Simulation summary

MnIr$_8$ (I4/mmm)
functional: PET-OMat-S (machine-learned potential)
cell volume per atom: 14.2 Å3/atom

NiRuGe$_2$ (P2$_1$/m)
functional: r2SCAN
cell volume per atom: 13.7 Å3/atom

BaAl$_2$TiO$_6$ (R$\bar{3}$), ordered R$\bar{3}$ structure with 33% unlike-atom pairs
functional: HSE06
cell volume per atom: 13.7 Å3/atom

Sc$_5$OsPd$_4$ (P4/mmm)
functional: PBEsol
cell volume per atom: 17.1 Å3/atom

Zr$_4$PSe$_5$ (C2/m), (001) in-plane biaxial strain of +1.6%
functional: PET-OMat-S (machine-learned potential)
cell volume per atom: 23.8 Å3/atom

WIr$_5$ (Amm2)
functional: PBEsol
cell volume per atom: 14.3 Å3/atom

Be$_3$Pb$_4$S$_3$Se$_4$ (R3m)
functional: PBEsol
cell volume per atom: 25.1 Å3/atom

Sc$_2$Mn$_2$Ga$_2$C (C2/m), at p = 5 GPa
functional: LDA
cell volume per atom: 13.3 Å3/atom

carbon diselenide (Pa$\bar{3}$), at p = 2 GPa
functional: r²SCAN+D3(BJ)
cell volume per atom: 25.4 Å3/atom

ordered Hf$_{2.5}$Zr$_{0.5}$C (C2)
functional: r2SCAN
cell volume per atom: 18.2 Å3/atom

tungsten(VI) oxide (P$\bar{4}$2$_1$m), -1.6% strain applied along the [001] axis
functional: PBEsol
cell volume per atom: 13.9 Å3/atom
expt.: unstrained WO3 (P21/c): volume = 13.24 Å³/atom (diffraction)

FeAgO$_4$ (I$\bar{4}$), (100) in-plane biaxial strain of +1.6%
functional: PBEsol
cell volume per atom: 14.7 Å3/atom

TiCo3Pt5 (Imm2)
functional: SevenNet-l3i5 (machine-learned potential)
cell volume per atom: 14.1 Å3/atom

Al$_7$P$_2$BiSb$_4$ (R3m)
functional: r2SCAN
cell volume per atom: 27.1 Å3/atom

NaPbCoH$_6$ (F$\bar{4}$3m)
functional: BEEF-vdW
cell volume per atom: 10.8 Å3/atom

VPd$_2$Ge (I4/mmm)
functional: PET-OMat-S (machine-learned potential)
remark: not the ground state
cell volume per atom: 14.8 Å3/atom

W$_3$Pb (Pm$\bar{3}$n)
functional: HSE06
cell volume per atom: 17.1 Å3/atom

AgAu2PSe4 (I-42m)
functional: HSE06
cell volume per atom: 24.8 Å3/atom

FrTlMnF5 (Pmmm)
functional: Hartree-Fock
cell volume per atom: 23.9 Å3/atom

strontium copper tungstate (I4/m), (100) in-plane biaxial strain of -1.5%
functional: PBEsol
cell volume per atom: 12.1 Å3/atom
expt.: unstrained Sr2CuWO6 (I4/m): volume = 12.40 Å³/atom (diffraction)

La$_2$Ni$_2$In (P4/mbm), (100) in-plane biaxial strain of +1.2%
functional: LDA
cell volume per atom: 21.2 Å3/atom

Li2MnCl4 (I-42m), +2.4% biaxial strain in the (001) plane
functional: SOGGA
cell volume per atom: 23.6 Å3/atom

SrCaNi$_4$F$_{12}$ (C2/m), (001) in-plane biaxial strain of -1%
functional: CHGNet 0.3.0 (machine-learned potential)
cell volume per atom: 13.7 Å3/atom

alpha-tungsten carbide
functional: r²SCAN+SOC
cell volume per atom: 10.4 Å3/atom
expt.: volume = 10.32 Å³/atom (diffraction)

Rb$_2$K$_2$Ag$_2$AsP (P1)
functional: r2SCAN
cell volume per atom: 30.5 Å3/atom

hcp Cd (P63/mmc)
functional: PBEsol
remark: doubtful: it relaxed to a cell whose proportions differ from the given one's by over 8%
cell volume per atom: 20.8 Å3/atom
expt.: volume = 21.59 Å³/atom (diffraction)

Nb$_3$Ru$_2$Mo$_3$ (Immm)
functional: MACE-MPA-0 (machine-learned potential)
cell volume per atom: 16.1 Å3/atom

Nb$_4$ZnC$_2$As (P$\bar{6}$m2), (0001) in-plane biaxial strain of -1.5%
functional: MACE-MPA-0 (machine-learned potential)
cell volume per atom: 14.6 Å3/atom

Hf$_2$MnFe$_3$ (R$\bar{3}$m)
functional: PET-OMat-S (machine-learned potential)
cell volume per atom: 14.0 Å3/atom

Kr (Im-3m), at 4 GPa
functional: HSE06+D3
cell volume per atom: 33.9 Å3/atom

Zr$_2$V$_3$Cu (R$\bar{3}$m)
functional: r2SCAN
cell volume per atom: 16.2 Å3/atom

ZrPt$_2$In (Pm$\bar{3}$m)
functional: r2SCAN
cell volume per atom: 18.5 Å3/atom